Simulation summary

chalcopyrite CdSiP2, under uniaxial strain of -1.6% in the [110] direction by HSE06 hybrid DFT => mean atomic volume 21.1 Å^3/atom
BaVCoP2 in I-4m2, no. 119 by r2SCAN meta-GGA (remark: doubtful) => mean atomic volume 19.4 Å^3/atom
La2GaTe in R-3m, no. 166 by DFT (PBEsol) => mean atomic volume 31.3 Å^3/atom
K2NiF4-type La2NiO4 by r2SCAN meta-GGA (remark: not the ground state) => mean atomic volume 13.5 Å^3/atom; vs experimental value: volume 13.61 Å³/atom (diffraction)